PBE0@PBE run on rock-salt AgCl in Fm-3m, (001) surface, 5.5 Å film finished: calculated band gap = 3.62 eV [experimental value: bulk AgCl (Fm-3m): band gap = 3.25 eV (4.2 K, optical absorption)]
MACE-MPA-0+D3(BJ) (machine-learned potential) run on ordered LiSbSe1.5S0.5 in P1, neutral antisite lithium on the sulfur sublattice, pure-element reservoirs, 32-atom supercell finished: formation energy = 0.89 eV
PBE+D3(BJ) run on In3P2As (11-20) surface in P3m1, 8.5 Å slab (remark: doubtful: it includes the strain energy of another functional's geometry) finished: surface energy = 0.76 J/m2
vdW-DF2 run on Na3Cl2I (11-20) surface in P-3m1, 8.5 Å slab (remark: doubtful: it includes the strain energy of another functional's geometry) finished: surface energy = 0.32 J/m2